1. Ga3PSe3 (R3m): r²SCAN+rVV10 incompressibility 56 GPa
2. α-scandium oxide hydroxide: r²SCAN calculated smallest direct band-gap energy Eg,dir 5.26 eV
3. orthorhombic MgAg₃Sn (Cmcm, No. 63), (010) slab: r²SCAN E_surf 0.74 J m-2
4. infinite-layer CaCuO₂: r²SCAN ρ_calc 4.84 g cm⁻³, energy relative to the most stable decomposition products 8 meV per atom, cohesive energy per atom 4.92 eV atom⁻¹
5. orthorhombic Tl₂Ag₂SnTe₄ (Fmm2, No. 42): r²SCAN average volume per atom 31.8 Å³ per atom
6. orthorhombic La₄O₄SeS₂ (Amm2, No. 38): r²SCAN κL along a at 300 K (BTE, r2SCAN) 6.95 W/mK, BTE-calculated b-direction phonon thermal conductivity κph at 300 K in r2SCAN 8.03 W/mK, κph ∥ c (300 K, BTE, r2SCAN) 3.87 W/mK, cutoff MFP giving half of the total lattice thermal conductivity at 300 K by the BTE with the r2SCAN meta-GGA 35.0 nm, average LTC at 300 K excluding isotope scattering, from r2SCAN Boltzmann transport calculations 6.33 W/mK, four-phonon (4ph) share of scattering among the phonons responsible for heat transport at 300 K from the Peierls–Boltzmann equation in r2SCAN 5.0 %
7. ScTiO (P4/nmm): r²SCAN average volume per atom 13.3 Å³ per atom
8. NaInSe2 (R-3m): r²SCAN+rVV10 average volume per atom 23.6 Å³ per atom [observed: volume 23.79 Å³/atom (diffraction)]
9. rhombohedral germanium(II) iodide (R3̄m, No. 166), (101̄7) slab: r²SCAN+rVV10 E_surf 0.20 J m-2
10. Mg2HgTe3 (Cc): PBEsol, with HSE06's band energies acoustic phonon contribution to electron resistivity (to the nearest 5%) 0.00 %, electron transport lifetime τtr 44 fs, electron mobility μe along the most favorable axis, from full electron–phonon matrix elements 480 cm² V⁻¹ s⁻¹, abs(S) at ne = 10¹⁸ cm⁻³ (same model) 250 uV/K, m*_DOS (electrons, HSE06 bands) 0.16 m₀, electron weighted mobility μw (mobility × DOS mass^(3/2)) 29 cm² V⁻¹ s⁻¹
11. BaPbO3 (Imma): HSEsol formation enthalpy -1.78 eV atom⁻¹
12. MnCoGa (I4mm): r²SCAN+DMFT at 600 K with a fixed double counting, paramagnetic, with an assumed rate for phonons DMFT resistivity in the paramagnetic state at 600 K 164 μΩ-cm, paramagnetic DMFT Seebeck coefficient at 600 K -16 uV/K
13. trigonal zinc indium selenide (P3̄m1, No. 164), (0001) slab: r²SCAN+rVV10 E_surf 0.13 J m-2
14. orthorhombic Ti₄BN₃ (Cmcm, No. 63), spin-orbit: if heavy: r²SCAN logarithmic moment ω_log of the Eliashberg spectral function at the r2SCAN level, after any spin-orbit correction 32.0 meV, clean-limit λL (r2SCAN, SOC-corrected where applicable) 54 nm, ξ_clean (r²SCAN, incl. spin-orbit coupling correction, if any) 42 nm, superconducting gap variation across the Fermi surface (r2SCAN, SOC-corrected where applicable) 68 %, r2SCAN λ⟨ω²⟩ with spin-orbit correction where applied 1132 meV², Jd (clean limit) 80.71 MA/cm²
15. orthorhombic Hg₂BeTe₃ (Cmc2₁, No. 36): AMSET without the carriers' screening of phonons (r²SCAN's bands fitted to HSE06's, with spin-orbit coupling) n-type carrier mobility at 600 K computed with AMSET 279 cm² V⁻¹ s⁻¹, Seebeck coefficient calculated with AMSET at 600 K and an electron concentration of 10¹⁹ cm⁻³ -116 uV/K, AMSET electron mobility along the second-best axis at 600 K 276 cm² V⁻¹ s⁻¹, electron POP scattering rate at 600 K (undoped crystal) 58.2 per ps, relative contribution of polar optical phonons to electron scattering in the pure crystal at 600 K 96 %, n-type power factor anisotropy at 600 K (AMSET, best-axis peak over worst-axis value at the same doping) 2.5
16. triclinic Zr₆ZnO (P1̄, No. 2): r²SCAN net magnetization 0.00 μB per atom
17. Ti3Ni4Al2 (P-3m1): PBEsol phonon-limited resistivity along the most conductive direction at 300 K 113.51 μΩ-cm, maximum-to-minimum directional resistivity ratio 1.01, electron-phonon resistivity at 77 K in the Ziman approximation 18.29 μΩ-cm, temperature coefficient of the phonon-limited resistivity at 300 K 0.364 % per K, Drude scattering time τ at 300 K 8.3 fs, Drude plasma frequency ωp from PBEsol 2.28 eV
18. chalcopyrite AgGaS2 (I-42d): PBEsol, with the gap widened to HSE06's electronic part of the relative permittivity after widening the bandgap to that of HSE06 6.0, static relative permittivity εr with the bandgap opened to match HSE06 9.2
19. tetragonal Pr₂Zn₇Al (P4̄m2, No. 115): PBEsol (remark: 4f moments left out) net magnetization 0.00 μB per atom
20. tetragonal VCo₄Zn₃ (P4/mmm, No. 123), double counting: fixed, bands: r2scan, kelvin: 600: r²SCAN+DMFT at 600 K with a fixed double counting (remark: with mostly assumed scattering) DMFT power factor in the paramagnetic state at 600 K 0.1 μW/(cm K²), electronic thermal conductivity κe in the paramagnetic state at 600 K from DMFT 19.6 W/mK
21. tetragonal AgHg₂AlTe₄ (I4̄2m, No. 121): a fit to the RPA's screening (on r²SCAN's bands) reciprocal screening length 1.13 Å⁻¹
22. Na2ZnIn3 (Cm): r²SCAN incompressibility 31 GPa
23. BaZn2O3 (Cmc21): r²SCAN+rVV10 ρ_calc 5.95 g cm⁻³, energy relative to the most stable decomposition products 11 meV per atom, cohesive energy per atom 4.45 eV atom⁻¹
24. rhombohedral MgFe₂PdO₆ (R3, No. 146): r²SCAN maximum magnetic moment on an individual atom 3.81 Bohr magnetons, magnetic polarization J 0.00 T, energy advantage of parallel spin alignment over the best alternative arrangement -149 meV per magnetic atom
25. CuGe2As3 (Cc), (010) surface: PBEsol electron work function 4.65 eV
26. monoclinic Zn₃Al₂Te₆ (C2, No. 5), temperature: 900, bands: hse06, carriers: electrons, doping: 19: r²SCAN's bands fitted to HSE06's (with spin-orbit coupling) bandgap of the input band structure (HSE06 with SOC) 2.19 eV
27. monoclinic Ca₃MoO₆ (P2₁/c, No. 14): r²SCANh ε(0) 28.9
28. beta-niobium subnitride: r²SCAN 300 K resistivity of 8-nm-wide square nanowires from r2SCAN, corrected for spin-orbit interaction where applicable 37.7 μΩ-cm, Drude relaxation time at 300 K (r2SCAN, with any spin-orbit correction) 9.9 fs, r2SCAN Ziman electron-phonon resistivity at 77 K, SOC-corrected where applicable 4.22 μΩ-cm, plasma frequency (r2SCAN, with any SOC correction) 3.89 eV, d ln ρe-ph/dT at T = 300 K (r2SCAN, SOC-corrected where applicable) 0.385 % per K, resistivity along the most resistive direction divided by that along the least resistive (r²SCAN, any spin-orbit correction included) 1.35
29. TaS (P-6m2): r²SCAN formation enthalpy -0.80 eV atom⁻¹
30. orthorhombic Ti₃SnO₈ (Immm, No. 71): HSE06 calculated VBM–CBM gap 3.44 eV
31. orthorhombic YSc₂O₄ (Cmcm, No. 63): anisotropic Eliashberg theory in r²SCAN anisotropic Eliashberg Tc (r2SCAN) 0.2 K
32. In3GaO6 (R-3): G₀W₀@r²SCAN calculated minimum direct gap minus fundamental gap from G0W0, excluding exciton binding 0.11 eV